{"compound": "FrCsAgGaCl6", "space_group": "#216", "method": "r2SCAN+rVV10+SOC", "formation energy [eV per atom]": -1.69}
{"compound": "ZnLuGaSe2STe", "space_group": "#1", "method": "PBEsol", "lowest optical phonon at the zone centre (negative if imaginary) [cm⁻¹]": 39.27, "mean electronic relative permittivity": 7.525, "long-wavelength refractive index (mean over directions)": 2.743}
{"compound": "K2Li2TiSe4", "space_group": "#21", "method": "CHGNet 0.3.0+D3(BJ) (machine-learned potential)", "volume [Å³ per atom]": 24.7}
{"compound": "HgMnSSe", "space_group": "Cm", "method": "PET-OMat-S (machine-learned potential)", "remark": "not the ground state", "bulk modulus [GPa]": 50}
{"compound": "ZrSn2S5Se", "space_group": "Cm", "method": "LDA", "volume [Å³ per atom]": 22.4}
{"compound": "MgZn6In", "space_group": "P-6m2", "method": "r2SCAN+rVV10", "volume [Å³ per atom]": 16.3}
{"compound": "ZrZnGa2", "space_group": "P4/mmm", "system": "at 1.5 GPa", "method": "MS-PBEl", "volume [Å³ per atom]": 16.3}
{"compound": "Rb5AuI4", "space_group": "#139", "system": "ε_biax = +0.5% in the (001) plane", "method": "HISS", "computed smallest direct gap [eV]": 3.550}
{"compound": "Ag2PS4", "space_group": "#121", "method": "r2SCAN+D3(BJ)-ATM", "volume [Å³ per atom]": 22.9}
{"compound": "YScIn2N4", "space_group": "#10", "method": "r2SCAN", "formation energy [eV per atom]": -1.01}
{"compound": "SiSe2", "space_group": "#72", "system": "at p = 4 GPa", "method": "revPBE0", "computed band gap [eV]": 2.98, "lab value": "SiSe2 (phase not stated) at ambient pressure: band gap = 2.4 eV"}
{"compound": "MgZr3Cu2NiAl2", "space_group": "#38", "method": "AM05", "density of states within about 0.2 eV of the Fermi level [states/eV per atom]": 0.682}
{"compound": "CaIrRuGe2", "space_group": "#119", "method": "vdW-DF3-opt1", "volume [Å³ per atom]": 17.6}
{"compound": "La3SnO", "space_group": "#221", "method": "SevenNet-0 (machine-learned potential)", "volume [Å³ per atom]": 26.1}
{"compound": "In4AlSb3P2", "space_group": "#8", "system": "ε_biax = -0.5% in the (001) plane", "method": "PBEsol", "lowest optical phonon at the zone centre (negative if imaginary) [cm⁻¹]": 36.52}
{"compound": "kesterite Cu2CdGeSe4", "space_group": "#82", "method": "HSE06", "computed smallest direct gap [eV]": 0.998, "lab value": "Cu2CdGeSe4 (α, stannite type, I-42m): band gap = 1.2 eV"}
{"compound": "Al2Co3RhNi2", "space_group": "#69", "method": "PBEsol", "density [g/cm³]": 8.142, "mean distance to the nearest neighbour [Å]": 2.501, "lattice constant a [Å]": 6.904, "lattice constant b [Å]": 7.241, "lattice constant c [Å]": 7.361, "mean distance from Co to its 12 nearest neighbours [Å]": 2.535}
{"compound": "Ba2Au4ZnGaIn2", "space_group": "#21", "method": "PET-MAD-S 1.6 (machine-learned potential)", "shear modulus (Hill average) [GPa]": 16.89, "Young's modulus (Hill average) [GPa]": 46.45, "highest zone-centre vibration of the computed cell [cm⁻¹]": 153.6, "energy of mixing from BaAu2ZnIn and BaAu2GaIn in the I-4m2 structure [meV/atom]": 3.511, "Poisson's ratio (Hill average)": 0.375, "longitudinal speed of sound in a polycrystal [km/s]": 2.968}
{"compound": "CsCl-type MnPd", "system": "ε_biax = -1.2% in the (001) plane", "method": "MACE-MPA-0 (machine-learned potential)", "remark": "not the ground state", "energy relative to the unstrained cell [meV/atom]": 0.789, "mean in-plane stress, positive in tension [GPa]": -0.629}
{"compound": "Mg4ZnHgO6", "space_group": "C2/m", "method": "PBEsol", "mean electronic relative permittivity": 4.627, "long-wavelength refractive index (mean over directions)": 2.151}
{"compound": "Ca4I5Cl3", "space_group": "#8", "method": "r2SCAN+D3(BJ)", "formation energy [eV per atom]": -2.35}
{"compound": "tetragonal BaMoO4", "system": "uniaxial strain ∥ [100]: +2.4%", "method": "SevenNet-0 (machine-learned potential)", "energy relative to the unstrained cell [meV/atom]": 1.420, "uniaxial stress, positive in tension [GPa]": 1.102}
{"compound": "Fe3CoNi2Zn2N2", "space_group": "#69", "method": "PBEsol", "formation energy [eV per atom]": -0.20}
{"compound": "MgZn2O3", "space_group": "Pmn21", "method": "DD-PBE0", "computed smallest direct gap [eV]": 3.842, "lab value": "MgZn2O3 (alloy, P63mc): band gap = 3.99 eV (film, optical transmission)"}
{"compound": "HfPt4Se9Te", "space_group": "#156", "system": "ε_biax = +1.6% in the (0001) plane", "method": "r2SCAN+D3(BJ)", "remark": "without LO-TO splitting", "highest zone-center phonon [cm⁻¹]": 230}
{"compound": "hcp Ru", "space_group": "P63/mmc", "system": "-1.5% uniaxial strain along [11-20]", "method": "PBEsol", "remark": "without LO-TO splitting", "highest zone-center phonon [cm⁻¹]": 263}
{"compound": "AgHg2InSe4", "space_group": "#121", "system": "ε_biax = -2% in the (001) plane", "method": "LDA", "energy relative to the unstrained cell [meV/atom]": 3.001, "mean in-plane stress, positive in tension [GPa]": -0.856}
{"compound": "Au2CdHfSe2Te2", "space_group": "#42", "system": "at the lattice parameters of Ag2CdHfSe2Te2", "method": "rev-vdW-DF2", "computed band gap [eV]": 0.15}
{"compound": "K2YO6I", "space_group": "#225", "method": "r2SCAN+D3(BJ)-ATM", "volume [Å³ per atom]": 13.8}
{"compound": "CaPt2GaGe", "space_group": "#107", "method": "r2SCAN", "density of states within about 0.2 eV of the Fermi level [states/eV per atom]": 0.525, "Drude plasma energy (mean over directions) [eV]": 4.867, "Drude plasma energy (in the basal plane) [eV]": 5.002, "Drude plasma energy (along c) [eV]": 4.584, "resistivity times mean free path, ρλ (mean over directions) [10⁻¹⁶ Ω m²]": 12.30, "resistivity times mean free path, ρλ (in the basal plane) [10⁻¹⁶ Ω m²]": 10.64}
{"compound": "AgPbP", "space_group": "#160", "method": "SOGGA", "lowest optical phonon at the zone centre (negative if imaginary) [cm⁻¹]": 41.74}
{"compound": "PdFeOTe", "space_group": "#129", "method": "LDA+U", "magnetic moment [μB per atom]": 1.04}